Simulation summary

We ran PBE+D3(BJ) on Au2AgIn2 (space group P3m1) and found that its lattice constant a is 3.046 Å, its c-axis lattice parameter is 25.16 Å, its density ρ is 12.02 g/cm3, its mean nearest-neighbour distance is 2.951 Å, its d_min(Au–first shell) is 2.855 Å and its distance from Au to its farthest first-shell neighbor is 3.065 Å. When Ca4ZnO5 (space group I4/mmm) (+3% axial strain in the [001] direction) is calculated with DFT (PBE), the lattice constant a is 3.360 Å, the c-axis lattice parameter is 24.19 Å, the density ρ is 3.716 g/cm3, the mean nearest-neighbour distance is 2.298 Å, the d_min(O–first shell) is 2.240 Å and the distance from O to its farthest first-shell neighbor is 2.557 Å. We ran DFT (r2SCAN) on La2ScAlO6 (space group I4/m) (at a pressure of 4 GPa) and found that its lattice constant a is 5.481 Å, its c-axis lattice parameter is 7.845 Å, its density ρ is 6.281 g/cm3, its mean nearest-neighbour distance is 2.024 Å and its average distance from the La site to its 4 nearest neighbors is 2.481 Å. When B2PN (space group P-4m2) (at a pressure of 2 GPa) is calculated with DFT (PBE), the lattice constant a is 2.897 Å, the c-axis lattice parameter is 4.144 Å, the density ρ is 3.179 g/cm3, the mean nearest-neighbour distance is 1.735 Å and the average distance from the B site to its 4 nearest neighbors is 1.787 Å. When In3GaSbAs3 (space group Pm) is calculated with DFT (PBE), the lattice constant a is 7.184 Å, the unit-cell edge length b is 4.362 Å, the c-axis lattice parameter is 7.592 Å, the density ρ is 5.309 g/cm3, the mean nearest-neighbour distance is 2.627 Å and the conventional unit-cell parameter β is 90.03 degrees. When 2H-molybdenum ditelluride (at a pressure of 1 GPa) is calculated with rev-vdW-DF2, the lattice constant a is 3.517 Å, the c-axis lattice parameter is 13.85 Å, the density ρ is 7.860 g/cm3, the mean nearest-neighbour distance is 2.726 Å and the average distance from the Te site to its 3 nearest neighbors is 2.726 Å. Measurements on MoTe2 (hexagonal, P63/mmc) at ambient pressure find a density of 7.7 g/cm³ (298 K). Measurements on MoTe2 (P63/mmc) at ambient pressure find a = 3.52, c = 13.91 Å (single crystal, 100 K, single-crystal X-ray diffraction). We ran DFT (PBEsol) on BaFeO3 (space group Pm-3m) (alternating spin-up and spin-down (001) planes) and found that its lattice constant a is 3.889 Å, its density ρ is 6.809 g/cm3 and its mean nearest-neighbour distance is 2.100 Å. When BaFeO3 (cubic perovskite, Pm-3m) is measured, a = 3.97 Å (powder). When BaFeO3 (perovskite type) is measured, the density is 6.303 g/cm³ (X-ray cell volume). When LiCo3O6 (space group C2/m) (-1% biaxial strain in the (001) plane) is calculated with DFT (PBEsol), the lattice constant a is 4.769 Å, the unit-cell edge length b is 8.231 Å, the c-axis lattice parameter is 5.124 Å, the density ρ is 4.861 g/cm3, the mean nearest-neighbour distance is 1.880 Å and the d_min(Li–first shell) is 2.126 Å. When TaNb2CN2 (space group Imm2) ((001) plane strained biaxially by +3%) is calculated with DFT (r2SCAN), the lattice constant a is 3.212 Å, the unit-cell edge length b is 4.519 Å, the c-axis lattice parameter is 9.371 Å, the density ρ is 9.931 g/cm3, the mean nearest-neighbour distance is 2.204 Å and the d_min(C–first shell) is 2.144 Å. We ran DFT (PBEsol) on TaOS (space group Pmn21) and found that its lattice constant a is 3.101 Å, its unit-cell edge length b is 5.643 Å, its c-axis lattice parameter is 5.242 Å, its density ρ is 8.292 g/cm3, its mean nearest-neighbour distance is 2.105 Å and its d_min(S–first shell) is 2.355 Å. When Ta2GeTe (space group Imm2) ((010) plane strained biaxially by -1.5%) is calculated with DFT (PBEsol), the lattice constant a is 3.473 Å, the unit-cell edge length b is 3.670 Å, the c-axis lattice parameter is 11.74 Å, the density ρ is 12.48 g/cm3, the mean nearest-neighbour distance is 2.651 Å and the d_min(Ge–first shell) is 2.606 Å. When Pt2GeSi (space group Pmn21) (+0.5% biaxial strain in the (010) plane) is calculated with DFT (PBEsol), the lattice constant a is 3.645 Å, the unit-cell edge length b is 5.678 Å, the c-axis lattice parameter is 6.029 Å, the density ρ is 13.06 g/cm3, the mean nearest-neighbour distance is 2.457 Å and the d_min(Pt–first shell) is 2.420 Å. We ran DFT (PBEsol) on rhombohedral germanium monotelluride and found that its lattice constant a is 4.155 Å, its c-axis lattice parameter is 10.43 Å, its density ρ is 6.398 g/cm3, its mean nearest-neighbour distance is 2.831 Å, its d_min(Te–first shell) is 2.831 Å and its distance from Te to its farthest first-shell neighbor is 3.105 Å. When GeTe (R3m) is measured, a = 4.162, c = 10.672 Å (polycrystal, 295 K, XRD) and the density is 6.17 g/cm³ (single crystal, 298 K). We ran DFT (PBE) on CsTlBr3 (space group Pm-3m) and found that its lattice constant a is 5.874 Å, its density ρ is 4.726 g/cm3, its mean nearest-neighbour distance is 3.181 Å, its d_min(Cs–first shell) is 4.154 Å and its distance from Cs to its farthest first-shell neighbor is 4.154 Å. We ran DFT (PBE) on ErTb2CoGe2 (space group Pnma) and found that its lattice constant a is 11.52 Å, its unit-cell edge length b is 4.127 Å and its c-axis lattice parameter is 11.19 Å. We ran DFT (r2SCAN) on Ta2NbVO10 (space group Pm) ((100) plane strained biaxially by +1%) and found that its lattice constant a is 3.898 Å, its unit-cell edge length b is 3.818 Å, its c-axis lattice parameter is 12.83 Å, its density ρ is 5.790 g/cm3, its mean nearest-neighbour distance is 1.846 Å and its d_min(V–first shell) is 1.604 Å. When GaAlO3 (space group R3m) ((11-20) plane strained biaxially by -1.6%) is calculated with DFT (PBEsol), the lattice constant a is 3.051 Å, the c-axis lattice parameter is 17.26 Å, the density ρ is 5.101 g/cm3, the mean nearest-neighbour distance is 1.869 Å, the d_min(O–first shell) is 1.773 Å and the distance from O to its farthest first-shell neighbor is 2.046 Å. When Fe3CoB4 (space group Pm) (+1% axial strain in the [001] direction) is calculated with DFT (r2SCAN), the lattice constant a is 3.978 Å, the unit-cell edge length b is 2.929 Å, the c-axis lattice parameter is 5.494 Å, the density ρ is 6.998 g/cm3, the mean nearest-neighbour distance is 1.954 Å and the d_min(Fe–first shell) is 2.098 Å. We ran DFT (PBE) on ScCo8Ni3Ga4 (space group R-3m) and found that its lattice constant a is 4.063 Å and its c-axis lattice parameter is 40.03 Å. When CoNiSi (space group F-43m) is calculated with DFT (PBEsol), the lattice constant a is 5.290 Å, the density ρ is 6.538 g/cm3 and the mean nearest-neighbour distance is 2.291 Å. We ran DFT (PBEsol) on PrAu2Al2 (space group P4/nmm) ((110) plane strained biaxially by +1.5%) and found that its lattice constant a is 4.363 Å, its c-axis lattice parameter is 10.53 Å, its density ρ is 9.756 g/cm3, its mean nearest-neighbour distance is 2.690 Å, its d_min(Au–first shell) is 2.503 Å and its distance from Au to its farthest first-shell neighbor is 2.584 Å. When Cu2NiSe3 (space group P-6m2) (at 3 GPa) is calculated with DFT (PBE), the lattice constant a is 3.949 Å, the c-axis lattice parameter is 17.07 Å, the density ρ is 6.089 g/cm3, the mean nearest-neighbour distance is 2.339 Å, the d_min(Se–first shell) is 2.280 Å and the distance from Se to its farthest first-shell neighbor is 2.448 Å. We ran DFT (PBE) on TaNb3N4 (space group Pm) (-1% uniaxial strain along [010]) and found that its lattice constant a is 5.676 Å, its unit-cell edge length b is 3.192 Å, its c-axis lattice parameter is 5.752 Å, its density ρ is 8.218 g/cm3 and its mean nearest-neighbour distance is 2.052 Å. We ran DFT (PBE) on GeSi2N4 (space group R3m) (+1.2% axial strain in the [1-100] direction) and found that its lattice constant a is 5.681 Å, its c-axis lattice parameter is 13.86 Å, its density ρ is 4.792 g/cm3, its mean nearest-neighbour distance is 1.868 Å, its d_min(N–first shell) is 1.815 Å and its distance from N to its farthest first-shell neighbor is 2.002 Å.